Calculated properties

rVV10 predicts that GeBi₂S₄ [R3̄m, No. 166] has a second-order elastic constant C13 of 24.45 GPa, a second-order elastic constant C33 of 48.94 GPa, a second-order elastic constant C44 of 23.73 GPa and a polycrystalline Poisson's ratio ν (Hill average) of 0.247.
DFT-PBEsol gives LiO [P6̄2m, No. 189] (at a pressure of 3 GPa) a wavenumber of the lowest-lying optical phonon at the Brillouin zone centre (negative if imaginary) of 126.4 1/cm, an isotropic average of the lattice thermal conductivity tensor at 300 K of 9.063 W m⁻¹ K⁻¹, an in-plane (⊥ c) lattice thermal conductivity at 300 K of 8.258 W m⁻¹ K⁻¹, a c-axis lattice thermal conductivity at 300 K of 10.67 W m⁻¹ K⁻¹ and a lattice thermal conductivity (κ_xx + κ_yy + κ_zz)/3 at 300 K with one isotope per element of 9.109 W m⁻¹ K⁻¹.
DFT-PBEsol predicts that ZrAl2Ga [P4/mmm] has a ΔH_f of -0.5 eV atom⁻¹.
DFT (r2SCAN) predicts that Pd₂AgZn₆ [P6̄2m, No. 189] has a volume per atom of 15 Å³ per atom.
DFT-PBEsol gives Ca2SnSb2 [Immm] (remark: without LO-TO splitting) a highest-frequency Γ mode without LO–TO splitting of 192 1/cm.
DD-PBE0 predicts that Hf₃S₅Se [R3, No. 146] has a calculated direct gap E_g,dir of 2.263 eV. When Hf3S5Se (alloy, P-3m1) is measured, the band gap is 1.73 eV (300 K, optical absorption edge).
DFT-PBEsol gives NiV₂O₆ [C2/m, No. 12] an avg. NN distance at the Ni site (4 neighbors) of 1.985 Å.
DFT (r2SCAN) gives Mg₂SnGeAs₃P [P1, No. 1] a hole effective mass (harmonic mean over directions) of 0.240 m_e, a highest Γ-point phonon frequency of the simulation cell of 355.4 1/cm and an energy relative to the composition-weighted average of Mg₂SnGeP₄ and Mg₂SnGeAs₄ in their I4̄ forms of 1.856 meV per atom.
HSE12s+SOC gives Co2SnGe2 [P-3m1] a volume per atom of 15 Å³ per atom.
hybrid DFT (HSE06) gives CrB4 [Pnnm] a DOS within ~0.4 eV of E_F of 0.066 states/eV per atom.
DFT (LDA) gives Rb₄ZnAs₂ [R3̄m, No. 166] a ΔH_f of -0.5 eV atom⁻¹.
PBEsol+DMFT predicts that PtNi2Al3 [P4/mmm] has a max. long-lived d moment (PM state) of 0.026 μ_B, a maximum equal-time d-shell moment of 0.931 μ_B and an effective mass enhancement of 1.099.